## natrotantite (Na$_2$Ta$_4$O$_{11}$)
r2SCANh results
lattice constant a: 6.197 Å
lattice constant c: 36.599 Å
experiment: a = 6.209, c = 36.609 Å (natrotantite)

## Os2Si3 (Pbcn)
HSE06+D3 results
volume: 13.4 Å³ per atom
experiment: volume 13.74 Å³/atom (diffraction)

## aragonite-type SrCO$_3$
r2SCAN0 results
elastic constant C33: 113 GPa
elastic constant C44: 40.1 GPa
elastic constant C66: 29.3 GPa

## NbSe3 (P21/m)
HSE06+D3 results
bulk modulus: 60 GPa

## hcp Ru (P63/mmc)
BEEF-vdW results
elastic constant C33: 611 GPa
elastic constant C44: 177 GPa
elastic constant C66: 186 GPa
experiment: C33 624.2 GPa (hcp, single crystal, 298 K), C44 181 GPa (hcp, 300 K), C66 187.4 GPa (hexagonal, single crystal, 298 K)

## TlBiTe$_2$ (R$\bar{3}$m, No. 166)
vdW-DF-cx results
volume: 34.2 Å³ per atom

## CaSiN2 (Pbca)
r2SCAN0 results
volume: 11.9 Å³ per atom
experiment: volume 12.11 Å³/atom (150 K, diffraction)

## L12 ScPt$_3$
B3LYP results
volume: 16.4 Å³ per atom
experiment: volume 15.45 Å³/atom (diffraction)